Calculated properties

compound  space group  system  theory  volume per atom [Å³ per atom]  observed
Ca2MgZnAs2I2  P3m1, #156  -  HSE06  30.2  -
NaBi2SbO6  P-1, #2  no spin  r2SCAN+rVV10  14.3  -
NiPd4Hg3  P4/mmm  -  r2SCAN  16.4  -
Mg2HfV  P4/nmm  -  r2SCAN  20.1  -
TiV4W3  P-4m2, #115  -  r2SCAN  14.7  -
Rh2SbTe6  Pnnm  -  r2SCAN+rVV10  26.1  -
monoclinic WO2  -  no spin  r2SCAN  11.1  WO2 (P21/c): volume = 11.09 Å³/atom (diffraction)
Sc2TiO5  C2/m, #12  -  r2SCAN  12.1  -